DFT results

HSE03 predicts that a freestanding sheet of Bi$_2$S$_3$ (R$\bar{3}$m, no. 166) (N = 2 layers) has a computed lowest direct bandgap of 1.146 eV. Measurements on Bi2S3 (Pnma) find a smallest direct gap of 1.7 eV (electrodeposited film). HSE06@PBE predicts that HfSnO$_4$ (P2$_1$/m, no. 11) has a computed lowest direct bandgap of 4.384 eV. HSE06 gives the (110) surface of chalcopyrite CuInSe2 (I-42d) (4.1 Å film) a computed lowest direct bandgap of 2.258 eV. In experiments on bulk CuInSe2 (chalcopyrite, I-42d), the band gap is 1.01 eV (quoted experimental gap-composition relation). HSE06@PBE predicts that a freestanding sheet of Ge$_2$SSe (Pmc2$_1$, no. 26) (N = 2 layers) has a computed lowest direct bandgap of 1.847 eV. As measured, bulk Ge2SSe (alloy, Pnma) has a smallest direct gap of 1.38 eV (polarised absorption and photoreflectance).